Computed values

We ran r2SCAN meta-GGA on trigonal Au6Ca2Sb in P-3m1, trigonal and found that its density of states within about 0.2 eV of the Fermi level is 0.288 states/eV per atom.

When neutral zinc on the iridium site (next to 8 Ir and 4 Zn) in tetragonal ZnCuIr2 in P4mm, tetragonal (32-atom cell, chemical potentials of the pure elements) is calculated with r2SCAN meta-GGA, the formation energy is -0.04 eV.

When a neutral Cu interstitial in InGa6Sb7 in R3m (42-atom cell, from the pure elements) is calculated with DFT (PBEsol) (remark: doubtful: it relaxed to a cell whose proportions differ from the given one's by over 8%), the formation energy is 1.25 eV.

We ran DFT (PBEsol) on the (110) face of orthorhombic VAlO4 in Cmcm, orthorhombic (d_slab = 9.1 Å) and found that its calculated smallest direct gap is 1.213 eV.

When orthorhombic La8SiSb5Bi2 in Ibam, orthorhombic (dopants close together) is calculated with DFT (PBEsol), the density of states within about 0.4 eV of the Fermi level is 0.500 states/eV per atom and the interaction energy of the pair (negative for attraction) is -0.024 eV.

When a 2D sheet of triclinic Au2SnF8 in P-1, triclinic (number of layers: 2) is calculated with vdW-DF-cx, the calculated band gap is 1.57 eV.

When vanadium incorporated on the titanium sublattice in monoclinic TiHfSr2O6 in C2/m, monoclinic (on 1 of 4 sublattice sites) is calculated with r2SCAN meta-GGA, the substitution energy is 2.33 eV.

We ran BEEF-vdW on a 2D sheet of rhombohedral AsP in R-3m, rhombohedral (number of layers: 2) and found that its ionization potential is 6.19 eV.

When the (110) face of cubic InCuAuTi in F-43m, cubic (d_slab = 9.0 Å) is calculated with DFT (PBEsol), the work function is 4.63 eV.

We ran r2SCAN meta-GGA on FeB in Cmcm and found that its lattice constant a is 2.906 Å, its lattice constant b is 7.596 Å and its lattice constant c is 2.925 Å. Experimentally, FeB (Cmcm) has a = 2.951, b = 7.564, c = 2.953 Å (powder, X-ray diffraction, on the paper's own axes).

When monoclinic Ga3InAl2As2Sb4 in C2, monoclinic is calculated with SevenNet-l3i5 (machine-learned potential), the volume is 23.3 Å³/atom.

We ran HSE06 hybrid DFT on neutral bromine on the chlorine site in tetragonal SrClBr in P4/nmm, tetragonal (24-atom cell, chemical potentials of the pure elements) (remark: doubtful: it includes the strain energy of another functional's geometry) and found that its formation energy is 0.46 eV.

We ran HSEsol on the (100) face of tetragonal GeSi3 in P-4m2, tetragonal (hydrogen-terminated film, 9.7 Å thick) and found that its calculated smallest direct gap is 1.606 eV.

We ran r2SCAN meta-GGA on Pb substituting for Ga in LaCu2Ga3 in P6/mmm (1 in 18) and found that its substitution energy is 1.18 eV.

We ran r2SCAN meta-GGA on a neutral missing barium atom in orthorhombic Rh5Ba2Ge4 in Fmmm, orthorhombic (supercell of 33 atoms) and found that its density of states within about 0.4 eV of the Fermi level is 0.373 states/eV per atom.

When the (001) face of monoclinic RhV4 in C2/m, monoclinic (d_slab = 7.9 Å) is calculated with HSE06 hybrid DFT, the density of states within about 0.2 eV of the Fermi level is 0.709 states/eV per atom.